{"formula": "AuInSn", "sg": "No. 166", "xc": "PET-OMAD-S (machine-learned potential)", "volume [Å³ per atom]": 24}
{"formula": "rutile titanium dioxide", "sg": "No. 136", "xc": "DFT (LDA)", "volume [Å³ per atom]": 10, "experiment": "volume 10.39 Å³/atom (300 K, diffraction)"}
{"formula": "ordered In0.6Ga0.4As0.6Sb0.4", "sg": "No. 160", "xc": "DFT-PBE", "volume [Å³ per atom]": 30}
{"formula": "CoNiSi", "sg": "No. 62", "xc": "DFT-PBEsol", "volume [Å³ per atom]": 10}